DFT results

[PET-OMat-S (machine-learned potential)] ZnGa2 (P4/mmm): atomic volume = 18.3 Å3/atom
[GGA-PBE] rock-salt InN (Fm-3m): atomic volume = 13.0 Å3/atom [expt.: InN (P63mc): volume = 15.39 Å³/atom (diffraction)]
[GGA-PBE] ScYAlN3 (P3m1): atomic volume = 11.6 Å3/atom
[GFN1-xTB (tight binding)] W6ZnSiSe6 (P-6): atomic volume = 19.9 Å3/atom
[r2SCAN meta-GGA] half-Heusler LiAuSb: atomic volume = 21.5 Å3/atom
[PET-MAD-S 1.6+D3(BJ) (machine-learned potential)] NbP (I4_1md), -3% biaxial strain in the (100) plane: atomic volume = 15.1 Å3/atom
[PBE+U] Sr2TiSnO6 (P4/mmm), at 2 GPa: atomic volume = 12.9 Å3/atom
[r2SCAN meta-GGA] Pu2C3-type Y2C3: atomic volume = 14.0 Å3/atom
[GGA-PBEsol] cubic BaTiO3 (Pm-3m), -3% biaxial strain in the (110) plane: atomic volume = 12.0 Å3/atom [expt.: unstrained BaTiO3 (Pm-3m): volume = 12.86 Å³/atom (diffraction)]
[GGA-PBE] ScRe6Sn6 (P6/mmm): atomic volume = 18.9 Å3/atom
[RPBE] Li2O (Pn-3m): atomic volume = 13.0 Å3/atom [expt.: Li2O (Fm-3m): volume = 8.22 Å³/atom (diffraction)]
[SevenNet-0 (machine-learned potential)] GaInO3 (R-3): atomic volume = 11.6 Å3/atom [expt.: GaInO3 (P63/mmc): volume = 11.42 Å³/atom (diffraction)]
[SevenNet-0 (machine-learned potential)] NbTaCo2 (P4/mmm): atomic volume = 14.7 Å3/atom
[PET-OMat-S (machine-learned potential)] B3P2Sb (P3m1): atomic volume = 13.9 Å3/atom
[rVV10] Ge5C7 (P3m1): atomic volume = 11.9 Å3/atom
[GGA-PBEsol] HfMoO5 (C2), at 8 GPa: atomic volume = 11.4 Å3/atom
[SevenNet-0 (machine-learned potential)] HfZr2TiO8 (Cm): atomic volume = 14.0 Å3/atom
[rigid-ion Morse (force field)] Ba2SrTi3O9 (P3m1) (remark: doubtful): atomic volume = 12.6 Å3/atom
[GFN1-xTB (tight binding)] ordered NiGe0.125Si0.875 (Cm), -0.8% biaxial strain in the (001) plane (remark: doubtful: it relaxed to a cell whose proportions differ from the given one's by over 8%): atomic volume = 13.8 Å3/atom
[PBE+D3(BJ)] W2MoReSe8 (P3m1), at 2 GPa: atomic volume = 18.9 Å3/atom
[r2SCAN meta-GGA] InBr (Pm-3m): atomic volume = 31.3 Å3/atom [expt.: InBr (Cmcm): volume = 32.67 Å³/atom (diffraction)]
[vdW-DF2] ordered W0.5Mo0.5O3 (P4/mmm), at 5 GPa: atomic volume = 14.3 Å3/atom
[r2SCAN meta-GGA] Ca2PbSnO6 (I4/m), at 6 GPa: atomic volume = 12.8 Å3/atom
[GGA-PBE] SiWO5 (I4mm): atomic volume = 15.1 Å3/atom
[GGA-PBEsol] Bi2PtSnO6 (R-3): atomic volume = 14.3 Å3/atom
[GGA-PBE] ordered Hf0.4Ti0.6C (R-3m), -1% biaxial strain in the (0001) plane: atomic volume = 11.0 Å3/atom
[PET-MAD-S 1.6 (machine-learned potential)] alpha-NaVO3, -2% biaxial strain in the (001) plane: atomic volume = 13.4 Å3/atom [expt.: unstrained NaVO3 (Cc): volume = 13.74 Å³/atom (diffraction)]
[PBE+D3(BJ)] WReS2Te2 (Pm): atomic volume = 21.8 Å3/atom
[PET-OMAD-S (machine-learned potential)] LuNi2 Laves phase (Fd-3m), -0.8% uniaxial strain along [001]: atomic volume = 14.1 Å3/atom [expt.: unstrained LuNi2 (Fd-3m): volume = 14.81 Å³/atom (diffraction)]
[MACE-MPA-0 (machine-learned potential)] TiTaAl2 (C2/m), +0.75% uniaxial strain along [010]: atomic volume = 16.3 Å3/atom
[PET-MAD-S 1.6 (machine-learned potential)] InGaAl2P4 (Pm), +1.5% uniaxial strain along [010]: atomic volume = 21.8 Å3/atom
[MACE-MPA-0 (machine-learned potential)] ScZnInC2 (P-4m2): atomic volume = 15.4 Å3/atom